Simulation summary

tetragonal Be8BC3H (P4mm) by r2SCAN → calculated energy gap 0.47 eV
cubic CoIrBe2 (Fm-3m) by r2SCAN → net magnetization 0.00 μB/atom
monoclinic GaAl2CrO6 (Cm) by r2SCAN+U → decomposition energy ΔE_d (compound minus competing phases) 62 meV/atom
chalcopyrite MgSiP2 (I-42d) by r2SCAN → net magnetization 0.00 μB/atom
monoclinic BeAl2O4 (P21/m) by r2SCAN → average volume per atom 10.3 Å³ per atom [experimental value: BeAl2O4 (Pnma): volume = 8.14 Å³/atom (diffraction)]
triclinic Li2Zn(CO3)2 (P-1) by r2SCAN → ΔE_f -1.80 eV atom⁻¹
tetragonal CsAg2Te2 (I4/mmm) by r2SCAN+rVV10 → incompressibility 28 GPa
orthorhombic Na2TlGdO4 (Fmmm) by r2SCAN → first-step weight loss due to O2 release 3.4 %
rhombohedral BiFeO3 by HSE06+D3 → average volume per atom 12.1 Å³ per atom [experimental value: volume = 12.47 Å³/atom (295 K, diffraction)]
BaAgPdRuO5 (Pmmm) by r2SCAN → ΔE_f -1.17 eV atom⁻¹
cubic perovskite BaFeO3 by r2SCAN → site magnetic moment (max.) 3.30 μB, J_s 0.76 T, magnitude of the spin polarisation of the Fermi-level density of states 98 %, energy of the lowest non-ferromagnetic order relative to the ferromagnetic state 17 meV per magnetic atom [experimental value: saturation moment per atom = 0.7 μB (cubic perovskite, powder, in a saturating field, magnetisation)]
rhombohedral CsNa2Au3Bi2 (R-3m) by r2SCAN+rVV10 → average volume per atom 29.1 Å³ per atom
tetragonal Ni4CuZnSi2 (P4/mmm) by r2SCAN → modulus of rigidity 47 GPa, Young's modulus of elasticity 132 GPa
hexagonal LaCdPb (P-62m) by r2SCAN → density ρ 8.61 g/cc, decomposition energy ΔE_d (compound minus competing phases) 45 meV/atom, E_coh 3.15 eV atom⁻¹, Fermi-level density of states 0.73 per eV per atom
tetragonal ZnIn2SnN4 (P-42m) by HSE06 with spin-orbit coupling → calculated energy gap 0.78 eV
triclinic MoO(P2O7) (P1) by r2SCAN+U → density ρ 3.07 g/cc, decomposition energy ΔE_d (compound minus competing phases) 23 meV/atom
orthorhombic K2LiOsO6 (Imm2) by r2SCAN → net magnetization 0.00 μB/atom
thortveitite-type Mn2P2O7 (C2/m) by r2SCAN → ΔE_f -2.34 eV atom⁻¹
rhombohedral NiTcO3 (R-3) by PBE+U → calculated energy gap 0.96 eV
Ac2CoMnO6 (C2/m), transition: Curie by r2SCAN+U fit to orders, mean field → mean-field Curie temperature from energy mapping 497 K
hexagonal ordered NaCuSe0.5S0.5 (P-6m2) by r2SCAN → electronic contribution to the dielectric constant from r2SCAN 7.08
rhombohedral InTaF6 (R-3) by r2SCAN+U → net magnetization 0.00 μB/atom
ReF4 (Cmce) by r2SCAN → density ρ 6.71 g/cc, decomposition energy ΔE_d (compound minus competing phases) 126 meV/atom, E_coh 4.36 eV atom⁻¹ [experimental value: ReF4 (phase not stated): density = 7.49 g/cm³]
rhombohedral CuPaN2 (R-3m) by r2SCAN+rVV10 → ΔE_f -1.21 eV atom⁻¹